Na4SeS [#123] by AM05 -> calculated band gap 2.30 eV
Ca2CuO3 [#71], +2% isotropic strain within the (100) plane by HSE -> calculated band gap 0.00 eV; vs experiment: unstrained Ca2CuO3 (Immm): band gap 1.7 eV (electron spectroscopy)
Ga2AlPAs2 [#119], under 0.5 GPa by B3PW91 -> calculated band gap 2.51 eV
AlVO4 [F-43m], at 1.5 GPa by HSE -> calculated band gap 5.09 eV
MgGeN2 [#156] by HSE -> calculated band gap 1.48 eV; vs experiment: MgGeN2 (Pna21): band gap 4.28 eV (film, optical transmittance)
KCaBN2 [#119] by sX-LDA -> calculated band gap 1.82 eV
W4Se5Te3 [#156], [1-100] axis strained uniaxially by +3% by DFT-LDA -> calculated band gap 0.27 eV
GaAl2BN4 [#82], -2% isotropic strain within the (001) plane by AM05 -> calculated band gap 3.13 eV
ZrPtPd2 [#63] by HSE -> calculated band gap 0.00 eV
SnBi2Se2Te2 [R3m] by DFT-LDA -> calculated band gap 0.00 eV
CaCd2C3N6 [#12] by DSH -> calculated band gap 4.79 eV
ScZrZn [#129], lattice parameters set to ScZrAl values by HSE -> calculated band gap 0.00 eV